Computed values

* GaPHCl (space group P-3m1, No. 164): r²SCAN+rVV10 volume per atom 20.6 A^3/atom
* orthorhombic GeS (space group Pnma, No. 62): rev-vdW-DF2 volume per atom 20.9 A^3/atom; vs expt.: volume 20.48 Å³/atom (diffraction)
* Ta2Ir2AlSb (space group I-42d, No. 122): DFT-PBEsol volume per atom 18.7 A^3/atom
* LiPtPb (space group F-43m): r²SCAN+rVV10 volume per atom 20.8 A^3/atom
* Cu10Al10Te3S17 (space group Pm, No. 6): SCAN volume per atom 19.4 A^3/atom
* As4TeSe5 (space group Cm, No. 8): r²SCAN+rVV10 volume per atom 25.2 A^3/atom
* LiGe10MoTe8Se4 (space group P3m1, No. 156): r²SCAN+rVV10 volume per atom 25.3 A^3/atom
* Na2Si2O5 (space group P2/c, No. 13): DFT-r2SCAN volume per atom 14.1 A^3/atom; vs expt.: Na2Si2O5 (P21/c): volume 13.09 Å³/atom (diffraction)
* SiCH2 (space group P3m1, No. 156): DFT-r2SCAN volume per atom 10.5 A^3/atom
* Ba2BiNbO6 (space group Cmc2_1, No. 36): DFT-r2SCAN volume per atom 19.7 A^3/atom
* Cs6Ta3Ni3Cu2Zn2As10 (space group P-4m2): DFT-r2SCAN volume per atom 27.2 A^3/atom
* Ge5Se6 (space group C2/m, No. 12): r²SCAN+rVV10 volume per atom 22.3 A^3/atom
* Co3Ni (space group Pmma): DFT-r2SCAN volume per atom 10.6 A^3/atom
* Mg2Cd3SiO4(PO4)2 (space group I4_1/acd, No. 142): r²SCAN+rVV10 volume per atom 10.7 A^3/atom
* MgTiPt2 (space group I4/mmm): DFT-r2SCAN volume per atom 15.4 A^3/atom
* KMgZrF7 (space group P2_1/c, No. 14): DFT-r2SCAN volume per atom 13.6 A^3/atom